SevenNet-0 (machine-learned potential) run on In2GaAlO6 [R3], -4.5% biaxial strain in the (0001) plane finished: ΔE vs. the undeformed cell = 54.22 meV per atom, mean biaxial stress (tension positive) = -18.10 GPa
DFT-r2SCAN run on B1 yttrium monoselenide finished: electronic density of states near the Fermi level (within about 0.2 eV) = 0.485 states/eV per atom, mean Fermi velocity ⟨vF⟩ = 8.753 10⁵ m/s, melting point = 2161 K [measured: melting point = 2390 K (polycrystal, visual polythermal analysis)]
DFT-PBEsol run on ScVAlAs [Pm] finished: minimum first-shell distance around V = 2.624 angstrom, largest V–ligand distance in the first coordination shell = 2.906 angstrom
DFT-PBE run on MgCd4Te5 [Imm2] finished: hole effective mass (harmonic mean over directions) = 0.202 m_0
DFT-PBE run on simple cubic antimony, at 0.5 GPa finished: N(EF) = 0.485 states/eV per atom, mean Fermi velocity ⟨vF⟩ = 15.99 10⁵ m/s, isotropic shear modulus μ (Hill approximation) = 22.97 GPa, E_VRH = 60.96 GPa, C11 = 145.3 GPa, C12 = 15.48 GPa [measured: Sb (R-3m) at ambient pressure: shear modulus = 20.6 GPa, Young's modulus = 77.8 GPa]
DFT-PBEsol run on Mg2Zn3O5 [Imm2], -0.75% biaxial strain in the (001) plane (remark: doubtful) finished: hole effective mass (harmonic mean over directions) = 0.765 m_0
SevenNet-l3i5 (machine-learned potential) run on HgZnSe2 [P3m1] finished: lowest zone-center optical phonon frequency (negative if imaginary) = 33.86 cm-1
DFT-PBEsol run on TaNbN2 [P-6] finished: E_f = -1.37 eV/atom
GFN1-xTB (tight binding) run on W2Mo2S7Se [P3m1], -2% biaxial strain in the (0001) plane (remark: doubtful: it relaxed to a cell whose proportions differ from the given one's by over 8%) finished: electron band mass = 1.00 m_0
DFT-r2SCAN run on NbWCAs [Pmma] finished: E_f = -0.06 eV/atom
DFT-PBEsol run on BVC2 [R3m] (remark: doubtful: it includes the strain energy of another functional's geometry) finished: E_f = 0.43 eV/atom
DFT (LDA) run on cubic cesium lead fluoride, +2% biaxial strain in the (001) plane finished: lowest zone-center optical phonon frequency (negative if imaginary) = -79.00 cm-1
GFN1-xTB (tight binding) run on TiO2(B) [C2/m], -3% biaxial strain in the (001) plane (remark: doubtful) finished: electron band mass = 2.11 m_0 [measured: unstrained TiO2 (anatase, I41/amd): electron mass = 1 m_e (smallest effective mass, slightly oxygen-deficient)]
PW91 run on Ga2AlN3 [P3m1], +3% uniaxial strain along [11-20], other dimensions held finished: electron band mass = 0.18 m_0
DFT-r2SCAN run on SrCaRu2O6 [I-42m] finished: net magnetization = 0.40 μB/atom
MACE-MPA-0 (machine-learned potential) run on FeCoPt [C2/m] finished: compression modulus = 201 GPa